Simulation summary

Experiment gives LiCl (Fm-3m) a volume of 17.00 Å³/atom (diffraction). PBE predicts that B1 LiCl has a mean atomic volume of 17 Å³/atom.
PET-OMAD-S (machine-learned potential) predicts that In3P2N (I-4m2) has a mean atomic volume of 22 Å³/atom.
PBE predicts that tetragonal TaNbC2 (P4/mmm) has a mean atomic volume of 11 Å³/atom.
Experimentally, NbC (Fm-3m) has a volume of 11.16 Å³/atom (diffraction). PBEsol predicts that NbC (P63/mmc) has a mean atomic volume of 11 Å³/atom.
In the lab, Y2C (R-3m) shows a volume of 22.71 Å³/atom (diffraction). PET-MAD-S 1.6 (machine-learned potential) gives rhombohedral Y2C (R-3m) a mean atomic volume of 24 Å³/atom.
When unstrained OsO2 (P42/mnm) is measured, the volume is 10.75 Å³/atom (diffraction). r2SCAN predicts that OsO2 (P42/mnm) (-1.5% biaxial strain in the (110) plane) has a mean atomic volume of 10 Å³/atom.
optB88-vdW predicts that cubic TaMo (Pm-3m) has a mean atomic volume of 17 Å³/atom.
rSCAN gives B2AlN3 (I-4m2) a mean atomic volume of 7 Å³/atom.
Measurements on IrO2 (P42/mnm) at ambient pressure find a volume of 10.68 Å³/atom (diffraction). PBEsol predicts that rutile-type IrO2 (at 9 GPa) has a mean atomic volume of 10 Å³/atom.
Measurements on ScBO3 (R-3c) at ambient pressure find a volume of 9.93 Å³/atom (diffraction). PBEsol gives calcite-type ScBO3 (R-3c) (at 4.5 GPa) a mean atomic volume of 10 Å³/atom.
LDA predicts that tetragonal MgPbS2 (P4/mmm) has a mean atomic volume of 21 Å³/atom.
As measured, unstrained LaAl2Ge2 (P-3m1) has a volume of 22.43 Å³/atom (diffraction). PBE gives LaAl2Ge2 (P-3m1) (-2% uniaxial strain along [0001]) a mean atomic volume of 23 Å³/atom.